First-principles data

Ti2Sr5N6 (C2/c) by HSE => theoretical band gap 2.6 eV
Ga2Ba3N4 (Pnna) by r²SCAN => theoretical band gap 2.0 eV
CdAs2Cl2 (R-3m) by HSE => theoretical band gap 1.8 eV
WO3 (Aea2) by HSEsol => theoretical band gap 3.1 eV; vs observed: WO3 (monoclinic, P21/c): band gap = 2.8 eV
ordered Mg0.7Cd0.3Se0.2S0.8 (P3m1) by HSE => theoretical band gap 2.1 eV
Al2CaSe4 (Cccm) by r2SCAN+rVV10 => theoretical band gap 3.5 eV
Bi2TeF4 (R-3m) by r²SCAN => theoretical band gap 1.6 eV
ScInSe2 (R-3m) by HSE => theoretical band gap 0.5 eV
ordered Ga0.5Al0.5N (Pna2_1) by r²SCAN => theoretical band gap 3.6 eV
Ag6Sc5LuSb8 (R3m), no spin by r2SCAN+rVV10 => theoretical band gap 0.0 eV
CeHfSbO6 (P-31c) by HSE => theoretical band gap 3.4 eV
ordered ZnSn0.5Si0.5Sb2 (I-4) by HSE => theoretical band gap 0.9 eV
IrSc2Ra3O9 (P-3m1) by HSE => theoretical band gap 1.4 eV
Sn2CuIr3Ta3NaSb2 (R3m) by HSE => theoretical band gap 1.1 eV
2H-WSeS (P63mc) by HSE => theoretical band gap 1.5 eV; vs observed: WSeS (P3m1): optical gap = 1.89 eV (film, 1 layer, 4 K, reflectance contrast and photoluminescence)
GaCuGe2P4 (I-42m) by HSE => theoretical band gap 0.7 eV